GGA-PBE predicts that the (100) surface of CoB [Pnma, #62] (10.2 Å slab) (remark: doubtful) has a density of states within about 0.2 eV of the Fermi level of 0.550 states/eV per atom. DFT-LDA predicts that FeSbAs [Pmn2₁, #31] (remark: doubtful) has a density of states within about 0.2 eV of the Fermi level of 0.334 states/eV per atom. GGA-PBEsol gives δ′-NbN a density of states within about 0.2 eV of the Fermi level of 0.201 states/eV per atom and a mean Fermi velocity of 4.761 10⁵ m/s. GGA-PBEsol gives the (001) surface of RuNi2Cu2 [C2/m] (4.1 Å film) a density of states within about 0.2 eV of the Fermi level of 1.075 states/eV per atom, a spin polarisation near the Fermi level of 7.39 % and a largest spin moment on one atom of 0.661 μB. GGA-PBEsol gives the (110) surface of Ga₃Co₂Ir [P4/mmm, #123] (4.1 Å slab) a density of states within about 0.2 eV of the Fermi level of 1.409 states/eV per atom, a spin polarisation near the Fermi level of -53.25 % and a largest spin moment on one atom of 0.878 μB. GGA-PBEsol gives the (010) surface of MoPt2-type Pt₂V (7.6 Å slab) a density of states within about 0.2 eV of the Fermi level of 1.123 states/eV per atom. GGA-PBE gives SnSiGe2 [P3m1] a density of states within about 0.2 eV of the Fermi level of 0.049 states/eV per atom. GGA-PBEsol gives the (11-20) surface of HfTiC [R3m] (7.9 Å film) a density of states within about 0.2 eV of the Fermi level of 0.887 states/eV per atom. GGA-PBE gives the (112̄0) surface of TaTiSi₂ [P6̄m2, #187] (4.4 Å slab) a density of states within about 0.2 eV of the Fermi level of 0.877 states/eV per atom. r²SCAN gives the (110) surface of ScAu2In [Fm-3m] (7.1 Å film) (remark: doubtful) a density of states within about 0.2 eV of the Fermi level of 0.608 states/eV per atom. GGA-PBE gives the (10-10) surface of NiZnSn2 [P-3m1] (3.6 Å film) a density of states within about 0.2 eV of the Fermi level of 0.686 states/eV per atom. GGA-PBE predicts that ordered NiGe₀.₅Si₀.₅ [Pmn2₁, #31] has a density of states within about 0.2 eV of the Fermi level of 0.316 states/eV per atom. DFT-LDA predicts that the (100) surface of ordered TiGe₀.₅Si₁.₅ [C2, #5] (4.2 Å slab) has a density of states within about 0.2 eV of the Fermi level of 0.692 states/eV per atom. GGA-PBE predicts that the (100) surface of SnSi₄CGe₄ [Imm2, #44] (3.8 Å slab) has a density of states within about 0.2 eV of the Fermi level of 0.208 states/eV per atom. r²SCAN gives eta2-CuAl a density of states within about 0.2 eV of the Fermi level of 0.201 states/eV per atom. GGA-PBE gives the (001) surface of Ni3Sn4 [C2/m] (15.0 Å film) a density of states within about 0.2 eV of the Fermi level of 0.559 states/eV per atom. GGA-PBE gives the (101̄0) surface of Fe2P-type Pt₂Ge (11.7 Å slab) a density of states within about 0.2 eV of the Fermi level of 0.304 states/eV per atom. GGA-PBE gives the (100) surface of AlCuH₄ [Cmmm, #65] (8.8 Å slab) a density of states within about 0.2 eV of the Fermi level of 0.101 states/eV per atom. When MnP (Pnma) is measured, the ordered moment is 1.3 μB (for Mn). GGA-PBEsol gives MnP [Pnma, #62] a density of states within about 0.2 eV of the Fermi level of 0.612 states/eV per atom, a spin polarisation near the Fermi level of -26.26 % and a largest spin moment on one atom of 1.308 μB. GGA-PBEsol gives the (112̄0) surface of PtCo [R3̄m, #166] (6.6 Å slab) a density of states within about 0.2 eV of the Fermi level of 1.251 states/eV per atom, a spin polarisation near the Fermi level of -60.61 % and a largest spin moment on one atom of 2.003 μB. GGA-PBE predicts that the (100) surface of Be3Ni [I4/mmm] (6.3 Å film) has a density of states within about 0.2 eV of the Fermi level of 0.430 states/eV per atom. GGA-PBEsol gives the (112̄0) surface of ordered FeTe₀.₅Se₀.₅ [R3̄m, #166] (3.6 Å slab) (remark: doubtful) a density of states within about 0.2 eV of the Fermi level of 0.929 states/eV per atom. GGA-PBEsol predicts that the (001) surface of NiCoGeSi [P2₁/m, #11] (11.7 Å slab) has a density of states within about 0.2 eV of the Fermi level of 0.486 states/eV per atom. PW91 gives the (110) surface of CdScMgSr [P4mm, #99] (10.4 Å slab) a density of states within about 0.2 eV of the Fermi level of 0.921 states/eV per atom.